First-principles data

crystal  symmetry  case  measured  method  result
H12CuPbN2O6  P-1  -  -  r2SCAN+D3(BJ)  density 3.950 g/cm³; mean distance to the nearest neighbour 1.098 Å; lattice constant a 4.797 Å; lattice constant b 5.685 Å; lattice constant c 6.701 Å; mean distance from the Pb site to its 6 nearest neighbours 2.181 Å
TaCrN2  #187  -  -  PBEsol  density 11.51 g/cm³; mean distance to the nearest neighbour 2.098 Å; lattice constant a 2.835 Å; lattice constant c 5.408 Å; mean distance from the Cr site to its 6 nearest neighbours 2.072 Å
zincblende LiBr  -  -  LiBr (Fm-3m): density = 3.46 g/cm³ (theoretical density)  PBEsol  density 2.897 g/cm³; mean distance to the nearest neighbour 2.529 Å; lattice constant a 5.839 Å; mean distance from the Li site to its 4 nearest neighbours 2.529 Å
cubic perovskite SrNbO3  -  -  a = 4.02 Å (cubic perovskite)  PBEsol  density 5.846 g/cm³; mean distance to the nearest neighbour 2.176 Å; lattice constant a 4.019 Å; mean distance from the Nb site to its 6 nearest neighbours 2.009 Å
CdMgSTe  R3m  -  -  PBE  density 4.170 g/cm³; mean distance to the nearest neighbour 2.626 Å; lattice constant a 4.354 Å; lattice constant c 21.57 Å; mean distance from the Mg site to its 4 nearest neighbours 2.643 Å
PbMgS2  #140  -  -  r2SCAN  density 5.592 g/cm³; mean distance to the nearest neighbour 2.648 Å; lattice constant a 7.256 Å; lattice constant c 6.670 Å; mean distance from the Mg site to its 4 nearest neighbours 2.482 Å
FePI  #31  -  -  PBEsol  density 6.814 g/cm³; mean distance to the nearest neighbour 2.341 Å; lattice constant a 3.540 Å; lattice constant b 5.046 Å; lattice constant c 5.832 Å; mean distance from the P site to its 3 nearest neighbours 2.244 Å
Sb4GaN5  R3m  -  -  PBEsol  density 5.710 g/cm³; mean distance to the nearest neighbour 2.092 Å; lattice constant a 3.233 Å; lattice constant c 60.40 Å; mean distance from the Sb site to its 4 nearest neighbours 2.417 Å
PbAl2SnO6  #164  -  -  PBE+D3(BJ)  density 6.462 g/cm³; mean distance to the nearest neighbour 1.945 Å; lattice constant a 3.425 Å; lattice constant c 12.03 Å; mean distance from the Sn site to its 6 nearest neighbours 2.144 Å
TiVO4  #119  initialized in the F222 phase  -  PBE  density 3.969 g/cm³; mean distance to the nearest neighbour 1.929 Å; lattice constant a 3.771 Å; lattice constant c 9.577 Å; shortest distance from V to another atom 1.922 Å
Zr3SiC4  P-43m  -  -  PBEsol  density 4.990 g/cm³; mean distance to the nearest neighbour 2.033 Å; lattice constant a 4.883 Å; mean distance from the Zr site to its 4 nearest neighbours 2.175 Å
ordered Sn2.5Ge0.5Pb2  #44  -  -  LDA  density 7.185 g/cm³; mean distance to the nearest neighbour 2.785 Å; lattice constant a 4.608 Å; lattice constant b 23.02 Å; lattice constant c 6.514 Å; mean distance from the Pb site to its 4 nearest neighbours 2.841 Å